Within r2SCAN+SOC, B11 TiAg [P4/nmm] is found to have a density of states within about 0.2 eV of the Fermi level of 0.399 states/eV per atom and a mean Fermi velocity of 4.540 10⁵ m/s. Within GGA-PBE, yttrium orthoaluminate [Cm, monoclinic] is found to have a volume of 12.9 Å³ per atom. As measured, YAlO3 (P63/mmc) has a volume of 12.34 Å³/atom (diffraction). Within GGA-PBEsol, IrRu<sub>6</sub> [P-3m1, trigonal] (under an applied pressure of 6 GPa) is found to have a lattice constant a of 2.679 Å, a lattice constant c of 29.72 Å, a density of 14.36 g/cm³, a mean distance to the nearest neighbour of 2.614 Å, a shortest distance from Ru to its first shell of neighbours of 2.586 Å and a longest distance from Ru to its first shell of neighbours of 2.679 Å. Within MACE-MPA-0 (machine-learned potential), Bi2MnFeO6 [R3] (+2% biaxial strain in the (0001) plane) is found to have an energy relative to the unstrained cell of 14.89 meV/atom and a mean in-plane stress, positive in tension of 4.849 GPa. Within GGA-PBE, a sheet of GeSb<sub>2</sub>SeTe<sub>3</sub> (remark: doubtful) is found to have an ionization potential of 5.08 eV. Within GGA-PBEsol, Al<sub>2</sub>CoMn [P4/mmm, tetragonal] ((110) plane strained biaxially by +2.4%) is found to have a net magnetic moment of 0.40 μB per atom. Within rev-vdW-DF2, MnNi2 [I4/mmm] (remark: not the ground state) is found to have a formation energy of 0.01 eV per atom. BiGe2SbTe5 [P3m1] was studied in LDA, where its formation energy equals -0.11 eV per atom. Within LDA, ordered Ge<sub>0.6</sub>Si<sub>0.4</sub> [R3m, rhombohedral] ((0001) plane strained biaxially by -1.6%) is found to have a calculated smallest direct gap of 0.502 eV. Within HSE06@PBE, ordered In<sub>0.5</sub>Al<sub>0.5</sub>N [P3m1, trigonal] (+2% (11-20) biaxial strain, out-of-plane dimension fixed) is found to have a calculated band gap of 1.78 eV. Experimentally, In0.5Al0.5N (alloy, wurtzite, P63mc) has an optical gap of 2.56 eV (film, sputtered on sapphire, degenerate n-type 10^20-10^21 cm-3, Burstein-Moss shifted). Cd3Ga2O6 [R3m] was studied in SevenNet-0 (machine-learned potential), where its formation energy equals -1.31 eV per atom. Within HSE06@PBE, ordered Ge<sub>0.5</sub>Si<sub>0.5</sub>O<sub>2</sub> [C2, monoclinic] (under an applied pressure of 12 GPa) is found to have a calculated band gap of 6.13 eV. Within PET-OMAD-S (machine-learned potential), C<sub>2</sub>Mo<sub>3</sub>P<sub>4</sub>Ti<sub>3</sub> [P-3m1, trigonal] is found to have a bulk modulus of 207 GPa. SiTe<sub>2</sub>Ti [Pmm2, orthorhombic] (under an applied pressure of 1.5 GPa) was studied in rev-vdW-DF2, where its volume equals 24.0 Å³ per atom. Cd<sub>4</sub>Hg<sub>2</sub>SSe<sub>5</sub> [P3m1, trigonal] (+0.5% [0001] uniaxial strain) was studied in LDA, where its energy relative to the unstrained cell equals 0.112 meV/atom and its uniaxial stress, positive in tension equals 0.336 GPa. ordered ZnS<sub>0.5</sub>Te<sub>0.5</sub> [P3m1, trigonal] (applied [1-100]–[11-20] shear of +3.38%) was studied in GGA-PBE, where its mean distance to the nearest neighbour equals 2.453 Å, its shortest distance from Zn to its first shell of neighbours equals 2.346 Å and its longest distance from Zn to its first shell of neighbours equals 2.659 Å. MnS<sub>4</sub>Ti [P2<sub>1</sub>/c, monoclinic] was studied in WC (remark: doubtful: it includes the strain energy of another functional's geometry), where its formation energy equals -0.76 eV per atom. CsCl-type RuV was studied in r²SCAN, where its formation energy equals -0.28 eV per atom. HgZnS2 [P3m1] was studied in r2SCAN+D3(BJ), where its mean electron effective mass equals 0.12 electron masses. Within HSE06@PBE, Mg4SeTe3 [P3m1] (+1% biaxial strain in the (0001) plane) is found to have a calculated band gap of 2.72 eV. TaMo [Cmmm] was studied in GGA-PBEsol (remark: doubtful: it includes the strain energy of another functional's geometry), where its formation energy equals -0.09 eV per atom. Within LDA, zinc germanium nitride [P3m1, trigonal] (remark: without LO-TO splitting) is found to have a highest zone-center phonon frequency of 788 cm⁻¹. Measurements on ZnGeN2 (Pna21) find a highest zone-centre phonon of 785.9 cm⁻¹ (single crystal, polarized micro-Raman). Au<sub>2</sub>F<sub>6</sub>Mn<sub>2</sub>O [Fd-3m, cubic] was studied in PBE+U, where its formation energy equals -1.88 eV per atom. GeIn<sub>2</sub>O<sub>7</sub>Si [Cm, monoclinic] (-0.8% [001] uniaxial strain) was studied in MACE-MPA-0 (machine-learned potential), where its volume equals 12.9 Å³ per atom. Within GGA-PBEsol, a sheet of InGaTe2 is found to have a mean in-plane Young's modulus of the sheet of 49.80 N/m. Within GGA-PBEsol, Bi<sub>2</sub>GaO<sub>6</sub>Sc [R3, rhombohedral] (-1.5% strain along [0001], no Poisson relaxation) is found to have an energy relative to the unstrained cell of 1.695 meV/atom and a uniaxial stress, positive in tension of -2.407 GPa. rutile magnesium fluoride ((001) plane strained biaxially by +1.6%) was studied in GGA-PBE, where its static dielectric constant equals 5.5. In the lab, unstrained MgF2 (P42/mnm) shows a static permittivity of 5.5. tetragonal silver(I) iodide [P4/nmm, tetragonal] ((001) plane strained biaxially by +3%) was studied in GFN1-xTB (tight binding) (remark: doubtful: it relaxed to a cell whose proportions differ from the given one's by over 8%), where its volume equals 31.9 Å³ per atom. In experiments on unstrained AgI (P6mm), the volume is 34.45 Å³/atom (diffraction). Within PBE+D3(BJ), GeSnS3Se [P3m1] is found to have a formation energy of -0.34 eV per atom. Within BLYP, Al<sub>4</sub>Ba [I4/mmm, tetragonal] is found to have a calculated band gap of 0.00 eV. Within SevenNet-0 (machine-learned potential), Mn<sub>6</sub>N<sub>2</sub>PtRu [P4/mmm, tetragonal] is found to have a volume of 11.5 Å³ per atom. thallium tetrafluoroaluminate [P4/mmm, tetragonal] was studied in GGA-PBEsol, where its volume equals 14.0 Å³ per atom. Experimentally, TlAlF4 (P4/mmm) has a volume of 14.23 Å³/atom (diffraction).